PBE run on Co13 Dy2 La1 Si2 (P6/mmm, hexagonal) finished: V/N = 14.1 Å³/atom
PBE+D3(BJ) run on Na3AsS4 (P-421c), -2.4% biaxial strain in the (100) plane finished: V/N = 20.1 Å³/atom
PET-OMat-S+D3(BJ) (machine-learned potential) run on In1 Na1 Se2 (R3̄m, rhombohedral), [11̄00] axis strained uniaxially by +2.4% finished: V/N = 23.9 Å³/atom; vs observed: unstrained In1 Na1 Se2 (R-3m): volume = 23.79 Å³/atom (diffraction)
rVV10 run on Nb1 O8 Ti3 (P2/m, monoclinic), +1.5% isotropic strain within the (100) plane finished: V/N = 11.2 Å³/atom